aluminium nitride in P42/mnm, at 6 GPa by r2SCAN+rVV10 => volume per atom 10.5 A^3/atom; vs measured: AlN (P63mc) at ambient pressure: volume = 10.43 Å³/atom (diffraction)
BePb4S5 in R-3m by GGA-PBEsol => volume per atom 22.7 A^3/atom
GaIn3N5Y in R3m by r²SCAN => volume per atom 15.3 A^3/atom
MoTa2W in F-43m by DFT-LDA => volume per atom 16.0 A^3/atom
CdMg2Te4Zn in P-4m2, +2% biaxial strain in the (110) plane by GGA-PBEsol => volume per atom 32.6 A^3/atom
GeSiSn2 in I-42d by DFT-LDA => volume per atom 26.5 A^3/atom
Hg4SSe3 in R-3m by PET-OMat-S (machine-learned potential) => volume per atom 23.8 A^3/atom
MoPdTi in P4/nmm by GGA-PBEsol => volume per atom 15.1 A^3/atom
Al2Ba2CdO6 in C2/m by r²SCAN => volume per atom 15.7 A^3/atom
MnP-type platinum monogermanide, +1.5% biaxial strain in the (100) plane by HSE12s+SOC => volume per atom 16.4 A^3/atom; vs measured: unstrained PtGe (Pnma): volume = 16.14 Å³/atom (diffraction)
niobium(II) oxide in R-3m by vdW-DF2 => volume per atom 11.9 A^3/atom; vs measured: NbO (Pm-3m): volume = 12.44 Å³/atom (diffraction)
Ag4Rh in I4/m, -2.4% uniaxial strain along [001] by BLYP => volume per atom 18.2 A^3/atom